Calculated properties

formula  space group  case  theory  remark  result  lab value
VTiSi₂ (vanadium titanium silicide)  Pmmm  -  SCAN  -  density of states within about 0.2 eV of the Fermi level 0.624 states/eV per atom; mean Fermi velocity 4.046 10⁵ m/s  -
C₃Si₅  P3m1  -  r2SCAN meta-GGA  -  density of states within about 0.2 eV of the Fermi level 0.169 states/eV per atom  -
intermetallic W₉Zr  P6̄m2  -  r2SCAN meta-GGA  -  density of states within about 0.2 eV of the Fermi level 0.916 states/eV per atom  -
LaInN2  P4/mmm  -  PBEsol+D3  -  density of states within about 0.2 eV of the Fermi level 0.331 states/eV per atom; mean Fermi velocity 3.086 10⁵ m/s  -
intermetallic Ta₂IrCo₅  Amm2  -  DFT (PBE)  -  density of states within about 0.2 eV of the Fermi level 0.854 states/eV per atom  -
intermetallic CoNi₃  P6₃/mmc  -  DFT (PBEsol)  -  density of states within about 0.2 eV of the Fermi level 1.531 states/eV per atom; spin polarisation near the Fermi level -78.71 %; largest spin moment on one atom 1.746 μB  CoNi3 (alloy, Fm-3m): ordered moment 1.9 μB (for Co, neutron diffuse scattering)
intermetallic LiMg₂Pt  Fm3̄m  (001) plane strained biaxially by +0.5%  DFT (PBE)  -  density of states within about 0.2 eV of the Fermi level 0.374 states/eV per atom; mean Fermi velocity 8.106 10⁵ m/s; energy relative to the unstrained cell 0.175 meV/atom; mean in-plane stress, positive in tension 0.371 GPa  -
intermetallic RuNiAl₂  P4/mmm  -0.8% strain applied along the [001] axis  PW91  -  density of states within about 0.2 eV of the Fermi level 0.362 states/eV per atom; mean Fermi velocity 5.213 10⁵ m/s; energy relative to the unstrained cell 0.645 meV/atom; uniaxial stress, positive in tension -2.038 GPa  -
Ge₃C  P2/m  (001) plane strained biaxially by +1.2%  r2SCAN meta-GGA  -  density of states within about 0.2 eV of the Fermi level 0.134 states/eV per atom; energy relative to the unstrained cell 3.056 meV/atom; mean in-plane stress, positive in tension 2.241 GPa  -
AuAg  P63/mmc  -  DFT (PBE)  -  density of states within about 0.2 eV of the Fermi level 0.285 states/eV per atom; mean Fermi velocity 8.196 10⁵ m/s  -
NiSnN₂ (nickel tin nitride)  P3m1  -  DFT (PBE)  -  density of states within about 0.2 eV of the Fermi level 0.608 states/eV per atom; mean Fermi velocity 2.992 10⁵ m/s  -
GeSnPCl  R3m  -  DFT (PBEsol)  -  density of states within about 0.2 eV of the Fermi level 0.091 states/eV per atom; shear modulus (Hill average) 23.98 GPa; Young's modulus (Hill average) 61.59 GPa; elastic constant C11 83.46 GPa; elastic constant C12 28.28 GPa; elastic constant C13 34.89 GPa  -
NbWS4  P-6m2  +1% biaxial strain in the (0001) plane  LAK  -  density of states within about 0.2 eV of the Fermi level 0.434 states/eV per atom  -
PbMn₂GeO₆  P4mm  -  rev-vdW-DF2  doubtful  density of states within about 0.2 eV of the Fermi level 0.144 states/eV per atom; spin polarisation near the Fermi level 73.58 %  -
L10 FeNi  P4/mmm  -  DFT (PBE)  -  density of states within about 0.2 eV of the Fermi level 0.614 states/eV per atom; mean Fermi velocity 4.614 10⁵ m/s; spin polarisation near the Fermi level -28.79 %; largest spin moment on one atom 2.560 μB  FeNi (alloy, Fm-3m): ordered moment 2.6 μB (for Fe, neutron diffuse scattering)
Pb₂ZrTaO₆ (lead zirconium tantalum oxide)  P4/mmm  under 4 GPa pressure  DFT (PBEsol)  -  density of states within about 0.2 eV of the Fermi level 0.426 states/eV per atom  -